We ran r2SCAN on Y<sub>3</sub>LuN<sub>4</sub> (space group No. 65) and found that its V/N is 14.3 Å^3/atom.
We ran r2SCAN on B2 ScPt (space group Pm-3m) and found that its V/N is 17.7 Å^3/atom. Measurements on it find a volume of 17.48 Å³/atom (diffraction).
We ran r2SCAN+rVV10 on Cu<sub>5</sub>Pt<sub>7</sub> (space group No. 25) and found that its V/N is 13.7 Å^3/atom.
We ran PBE0 on alpha-Al<sub>2</sub>O<sub>3</sub> and found that its V/N is 8.5 Å^3/atom. When Al2O3 (R-3c) is measured, the volume is 8.47 Å³/atom (diffraction).
When tetragonal TlSe (space group I4/mcm) is calculated with r2SCAN+rVV10, the V/N is 28.3 Å^3/atom. Measurements on it find a volume of 28.02 Å³/atom (diffraction).
We ran r2SCAN on willemite-type Zn<sub>2</sub>GeO<sub>4</sub> and found that its V/N is 13.3 Å^3/atom. In experiments on it, the volume is 13.41 Å³/atom (diffraction).
We ran r2SCAN on ScLuO<sub>3</sub> (space group No. 185) and found that its V/N is 13.0 Å^3/atom.
When Ru<sub>2</sub>Mn<sub>2</sub>Cu<sub>3</sub>CaO<sub>12</sub> (space group No. 201) is calculated with r2SCAN, the V/N is 9.8 Å^3/atom.
When SnMg<sub>2</sub>SiP<sub>4</sub> (space group No. 82) is calculated with r2SCAN, the V/N is 22.9 Å^3/atom.
When LaY3S6 (space group R-3) is calculated with r2SCAN+rVV10, the V/N is 26.7 Å^3/atom.
When ordered Hf<sub>0.5</sub>Ti<sub>0.5</sub>W<sub>2</sub> (space group No. 216) is calculated with r2SCAN, the V/N is 17.6 Å^3/atom.
When V<sub>2</sub>HfO<sub>6</sub> (space group No. 31) is calculated with r2SCAN+U, the V/N is 10.7 Å^3/atom.
When Ga<sub>3</sub>ZnSc<sub>4</sub> (space group No. 38) is calculated with r2SCAN, the V/N is 19.4 Å^3/atom.
When Ga<sub>3</sub>In<sub>2</sub>P<sub>3</sub>S<sub>3</sub> (space group No. 25) is calculated with HSE06, the V/N is 23.4 Å^3/atom.
When GaTa4Te4Se4 (space group F-43m) is calculated with r2SCAN, the V/N is 25.3 Å^3/atom. Experimentally, GaTa4Te4Se4 (F-43m) has a volume of 24.51 Å³/atom (295 K, diffraction).
We ran r2SCAN+rVV10 on Bi<sub>3</sub>TeSe<sub>6</sub> (space group No. 11) and found that its V/N is 30.3 Å^3/atom.
When Ta<sub>2</sub>Te<sub>2</sub>Se (space group No. 11) is calculated with r2SCAN, the V/N is 23.3 Å^3/atom.
When RbKCO3 (space group C2/c) is calculated with r2SCAN, the V/N is 16.4 Å^3/atom.
We ran r2SCAN0 on monoclinic YK<sub>3</sub>F<sub>6</sub> and found that its V/N is 18.3 Å^3/atom.
We ran HSE06 on Cd2Sn2As3P (space group C2) and found that its V/N is 27.6 Å^3/atom.
We ran HSE06+D3 on Sn<sub>2</sub>Te<sub>3</sub> (space group No. 62) and found that its V/N is 29.7 Å^3/atom.
When Al<sub>2</sub>IrLi (space group No. 225) is calculated with r2SCAN, the V/N is 13.5 Å^3/atom. Experimentally, it has a volume of 13.54 Å³/atom (diffraction).
When HfZnN<sub>2</sub> (space group No. 33) is calculated with r2SCAN, the V/N is 13.4 Å^3/atom.
When GeAs<sub>2</sub>Te<sub>4</sub> (space group No. 166) is calculated with r2SCAN+D4, the V/N is 27.6 Å^3/atom.